Computed values

Al₂CS (P3̄m1) by HSE06 → theoretical E_gap 3.4 eV
LiCaAsO4 (Cmcm) by r2SCAN → bulk modulus 86 GPa
Mn₅Ga₂Al (I4/mmm) by r2SCAN → maximum on-site magnetic moment 3.81 μ_B, μ_0M 0.00 T, absolute value of the spin polarization at E_F 0.00 %, energy of the lowest non-ferromagnetic order relative to the ferromagnetic state -67 meV per magnetic atom
Tc₃Co (P6₃/mmc) by r²SCAN with spin-orbit coupling in second variation → orbital magnetic moment of the most magnetic atom (r2SCAN) 0.062 μ_B
barium metasilicate (BaSiO₃) (P1̄) by r2SCAN → rigidity modulus 25 GPa, modulus of elasticity 66 GPa
BiCuOSe (P4/nmm) by r2SCAN → bulk modulus 86 GPa; vs measured: bulk modulus = 83 GPa (powder, synchrotron XRD in diamond anvil cell)
Y₃Co₄ (Immm) by r2SCAN → ρ 6.16 g/cm3, energy relative to competing phases 22 meV atom⁻¹, cohesive energy of the solid 4.57 eV per atom, Fermi-level density of states 0.23 per eV per atom
rosiaite (lead metaantimonate) by HSE06 → theoretical E_gap 3.3 eV; vs measured: band gap = 3.54 eV (powder, UV-vis diffuse reflectance)
Ti2AsH (Cmcm), (150) surface by r2SCAN → specific surface energy 1.6 J/m²
Ca₅P₈ (C2/m) by r²SCAN+rVV10 → mean atomic volume 22 A^3/atom
La₃CuSnSe₇ (P6₃) by HSE06 → theoretical E_gap 2.3 eV
TiZn2Sn (P4/mmm) by r2SCAN → ρ 7.46 g/cm3, energy relative to competing phases 31 meV atom⁻¹, cohesive energy of the solid 2.93 eV per atom, Fermi-level density of states 0.30 per eV per atom